DFT results

With HSE06, we obtain for V_Sb^{0} (site 1 of 4) in ordered Ga0.25Al0.75Sb (P3m1) (periodic cell with 32 atoms) a computed largest eigenvalue gap in the neighborhood of the Fermi level of 0.217 eV and a computed ε(lowest unoccupied) − ε(highest occupied) of 0.000 eV.
Calculations on I substituting for At (4-fold site) in CsCaAt3 (Cmcm) (16.7% I) with TASK yield a computed largest eigenvalue gap in the neighborhood of the Fermi level of 4.834 eV and a computed ε(lowest unoccupied) − ε(highest occupied) of 4.834 eV.
With HSE06, we obtain for Ca substituting for Zr in ZrO2 (Pca21) (25% Ca) a computed largest eigenvalue gap in the neighborhood of the Fermi level of 2.975 eV, a computed ε(lowest unoccupied) − ε(highest occupied) of 0.237 eV, a total magnetization of the cell of 2 μB and a largest on-site spin moment of 0.667 μB. As measured, ZrO2 (phase not stated) has a band gap of 5.8 eV (gate oxide).
With PBEsol, we obtain for C substituting for N (site 2 of 3) in Al4N3P (Pm) (1 in 12) a computed largest eigenvalue gap in the neighborhood of the Fermi level of 0.269 eV and a computed ε(lowest unoccupied) − ε(highest occupied) of 0.000 eV.
With HSE06, we obtain for Ag2SbAlS4 (P1) (remark: doubtful: it relaxed to a cell whose proportions differ from the given one's by over 8%) a computed largest eigenvalue gap in the neighborhood of the Fermi level of 2.208 eV and a computed ε(lowest unoccupied) − ε(highest occupied) of 2.208 eV.
With GW (G₀W₀@r²SCAN), we obtain for Pd_Si in beta-NaFeO2-type MgSiN2 (substituted fraction x = 1/8) a computed largest eigenvalue gap in the neighborhood of the Fermi level of 2.067 eV and a computed ε(lowest unoccupied) − ε(highest occupied) of 1.558 eV. Experimentally, undoped MgSiN2 (wurtzite-type superstructure, orthorhombic, Pna21) has a band gap of 5.6 eV (powder, X-ray absorption and emission spectroscopy).
With HSE06, we obtain for NaMg7C12 (P-1) (far pair) (remark: doubtful: the cells may be in different spin or electronic states, so their differences needn't come from the stated change) a computed largest eigenvalue gap in the neighborhood of the Fermi level of 1.938 eV.
Calculations on Mo_Si in cubic CaSiO3 perovskite (Pm-3m) (substituted fraction x = 1/8) with HSE06 (remark: doubtful) yield a computed largest eigenvalue gap in the neighborhood of the Fermi level of 1.673 eV.
With DD-RSH-CAM, we obtain for ordered In0.75Al0.25P0.625As0.375 (P1) a computed largest eigenvalue gap in the neighborhood of the Fermi level of 1.303 eV and a computed ε(lowest unoccupied) − ε(highest occupied) of 1.303 eV.
With r2SCAN, we obtain for Li substituting for B in cubic BAs (F-43m) (1 in 27) a computed largest eigenvalue gap in the neighborhood of the Fermi level of 1.075 eV and a computed ε(lowest unoccupied) − ε(highest occupied) of 0.000 eV. Measurements on undoped BAs (zincblende, F-43m) find a band gap of 1.82 eV.
With HSE06, we obtain for Ba substituting for Cs in CsAgAu2Se2 (C2/m) (1 in 6) a computed largest eigenvalue gap in the neighborhood of the Fermi level of 2.225 eV and a computed ε(lowest unoccupied) − ε(highest occupied) of 0.000 eV.
Calculations on C_Ge (site 2 of 8) in Ge2Si (P1) (substituted fraction x = 1/16) with r²SCANh yield a computed largest eigenvalue gap in the neighborhood of the Fermi level of 0.306 eV and a computed ε(lowest unoccupied) − ε(highest occupied) of 0.306 eV.
Calculations on ordered Si0.5Sn0.5 (P3m1) with optB88-vdW yield a computed largest eigenvalue gap in the neighborhood of the Fermi level of 0.243 eV and a computed ε(lowest unoccupied) − ε(highest occupied) of 0.243 eV.
With DD-RSH-CAM, we obtain for Y_In^{0} in InYGeS4 (P2_1) (periodic cell with 28 atoms) a computed largest eigenvalue gap in the neighborhood of the Fermi level of 2.027 eV and a computed ε(lowest unoccupied) − ε(highest occupied) of 2.027 eV.
With PBEsol, we obtain for P_O (site 3 of 4) in WBa2O5 (Pnma) (substituted fraction x = 1/20) a computed largest eigenvalue gap in the neighborhood of the Fermi level of 0.855 eV and a computed ε(lowest unoccupied) − ε(highest occupied) of 0.000 eV. In experiments on undoped WBa2O5 (Pnma), the band gap is 3.9 eV (powder, UV-vis diffuse reflectance).
With r2SCAN, we obtain for Tl_Sn in Sn2SrCs2S4 (C2/m) (substituted fraction x = 1/6) a computed largest eigenvalue gap in the neighborhood of the Fermi level of 1.274 eV and a computed ε(lowest unoccupied) − ε(highest occupied) of 0.000 eV.